{"compound": "CsNaMgPb", "space_group": "Ama2, orthorhombic", "system": "+1.5% [001] uniaxial strain", "method": "GGA-PBEsol", "calculated bandgap energy [eV]": 0.0}
{"compound": "MgLi₂SiTe₄", "space_group": "I4̄2m, tetragonal", "method": "vdW-DF-cx", "calculated bandgap energy [eV]": 1.5}
{"compound": "RbKP₆", "space_group": "P4/nbm, tetragonal", "method": "evGW@r2SCAN", "calculated bandgap energy [eV]": 3.1}
{"compound": "In5GaP3Sb3", "space_group": "P3m1", "method": "HSE12s", "calculated bandgap energy [eV]": 0.0}
{"compound": "K2LaSbTe3S", "space_group": "Pm", "method": "evGW@r2SCAN", "calculated bandgap energy [eV]": 2.5}
{"compound": "V5S4Se6", "space_group": "P3m1", "system": "-2.4% uniaxial strain along [1-100]", "method": "LDA", "calculated bandgap energy [eV]": 0.0}
{"compound": "Ba₂WCuO₆", "space_group": "I4/mmm, tetragonal", "system": "(001) biaxial strain, ε∥ = +2%, ε⊥ = 0", "method": "HSE", "calculated bandgap energy [eV]": 2.7}
{"compound": "FeIrCuZn", "space_group": "F4̄3m, cubic", "method": "optB88-vdW", "calculated bandgap energy [eV]": 0.0}
{"compound": "V₂TaMn₃", "space_group": "P4/mmm, tetragonal", "method": "GGA-PBEsol", "calculated bandgap energy [eV]": 0.0}
{"compound": "In2PAs", "space_group": "R-3m", "method": "HSE", "calculated bandgap energy [eV]": 0.9}
{"compound": "NbWMoSe₆", "space_group": "Cm, monoclinic", "method": "mBEEF", "calculated bandgap energy [eV]": 0.0}
{"compound": "magnesium ditantalate", "space_group": "P4₂/mnm, tetragonal", "system": "(001) in-plane biaxial strain of -4.5%", "method": "LDA", "calculated bandgap energy [eV]": 3.1, "measured": "unstrained MgTa2O6 (P42/mnm): band gap 4.28 eV (absorption edge in optical transmission)"}
{"compound": "CdHgS₂", "space_group": "Pna2₁, orthorhombic", "method": "optB88-vdW", "calculated bandgap energy [eV]": 0.3}
{"compound": "C₃H₃N₇S₃", "space_group": "P1̄, triclinic", "method": "HSE06+D3(BJ)", "calculated bandgap energy [eV]": 1.7}
{"compound": "Pb4SiGe3", "space_group": "Pmm2", "method": "r²SCAN", "calculated bandgap energy [eV]": 0.0}
{"compound": "magnesium metaphosphate", "space_group": "P3̄1m, trigonal", "system": "lattice parameters set to MgAs₂O₆ values", "method": "HSE", "calculated bandgap energy [eV]": 5.8}
{"compound": "brannerite-type zinc metavanadate", "system": "+2% strain along the [001] axis, no transverse cell relaxation", "method": "HSE", "calculated bandgap energy [eV]": 3.7, "measured": "unstrained ZnV2O6 (C2/m): band gap 2.09 eV (powder, diffuse reflectance)"}
{"compound": "NbWMn₂", "space_group": "Fm3̄m, cubic", "method": "r²SCAN", "calculated bandgap energy [eV]": 0.0}
{"compound": "D022 tantalum trialuminide", "method": "OFR2", "calculated bandgap energy [eV]": 0.0, "measured": "band gap 0 eV (metallic, no gap)"}
{"compound": "cubic strontium ferrate(IV)", "method": "r2SCAN+rVV10", "calculated bandgap energy [eV]": 0.0, "measured": "SrFeO3 (Pm-3m): band gap 0.0 eV (film, ellipsometry)"}
{"compound": "Sn₂PtS₃Se₃", "space_group": "P3m1, trigonal", "system": "+1% [11̄00] uniaxial strain", "method": "HSE06+D3", "calculated bandgap energy [eV]": 0.9}
{"compound": "RbBrF₂", "space_group": "R3̄m, rhombohedral", "system": "lattice parameters set to CsBrF₂ values", "method": "GGA-PBEsol", "calculated bandgap energy [eV]": 2.9}
{"compound": "C23H11F5Se2S2", "space_group": "P-1", "method": "rVV10", "calculated bandgap energy [eV]": 1.5}
{"compound": "KPrS₂", "space_group": "R3̄m, rhombohedral", "method": "HSE", "calculated bandgap energy [eV]": 0.0}